Calculated properties

MgO5Se2 (space group C2/c), +1.2% [001] uniaxial strain by DFT (PBEsol) -> calculated smallest direct gap 3.489 eV
wurtzite ZnS (space group P63mc) by PBEsol+D3 -> bulk modulus 88 GPa [measured: bulk modulus = 76 GPa (single crystal)]
BiSbSeTe2 (space group C2/m), (100) biaxial strain, ε = +1.5% by hybrid DFT (HSE06) (remark: doubtful: the step to a band edge, which was taken from another method's bands, may not hold here) -> calculated band gap 0.00 eV
GeSeSn2Te2 (space group P3m1), (0001) biaxial strain, ε = +1% by DFT (PBEsol) -> lattice constant a 4.305 Å, lattice constant c 10.52 Å, density 6.335 g/cm³, mean distance to the nearest neighbour 2.943 Å, shortest distance from Te to its first shell of neighbours 2.899 Å, longest distance from Te to its first shell of neighbours 3.234 Å
MoO9Re2 (space group P4/mmm), (110) biaxial strain, ε = +4.5% by DFT (LDA) -> strain normal to the (110) plane -3.514 %
zinc blende BiGa by PET-OMat-S (machine-learned potential) -> volume 33.9 Å³/atom
InN4Sc2Y (space group I4/mmm) by DFT (PBEsol) (remark: doubtful: it includes the strain energy of another functional's geometry) -> formation energy -1.39 eV/atom
OSe5Sr2Zr2 (space group Amm2), at 3 GPa by DFT (PBE) -> lattice constant a 6.148 Å, lattice constant b 7.051 Å, lattice constant c 11.55 Å, density 5.099 g/cm³, mean distance to the nearest neighbour 2.592 Å, shortest distance from Sr to its first shell of neighbours 3.191 Å
Pb3HgTaP4 (space group P-43m), at 8 GPa by DFT (PBE) -> volume 26.1 Å³/atom
delta′-NNb (space group P63/mmc) by DFT (PBE) -> density 8.124 g/cm³, mean distance to the nearest neighbour 2.240 Å, lattice constant a 2.934 Å, lattice constant c 5.860 Å, shortest distance from Nb to another atom 2.240 Å [measured: a = 2.968, c = 5.535 Å (δ', anti-NiAs type, nominal formula, NbNx); NNb (fcc, Fm-3m): density = 8.4 g/cm³ (298 K)]
CrN2Nb (space group P-6m2) by PET-OMat-S (machine-learned potential) -> shear modulus (Hill average) 165.2 GPa, Young's modulus (Hill average) 410.0 GPa, elastic constant C11 460.3 GPa, elastic constant C12 148.5 GPa, elastic constant C13 127.2 GPa, elastic constant C33 670.6 GPa
CWZr (space group P3m1), (11-20) biaxial strain, ε = -0.75% by DFT (PBE) -> calculated band gap 0.00 eV